Simulation summary

HfLu (space group P-6m2, no. 187) by revPBE → DOS within ~0.2 eV of EF 1.248 states/eV per atom, average Fermi velocity 2.821 10⁵ m/s
VO2 (space group Fm-3m) by vdW-DF-cx+U → V/N 9 Å³/atom; vs measured: VO2 (P21/c): volume = 9.84 Å³/atom (diffraction)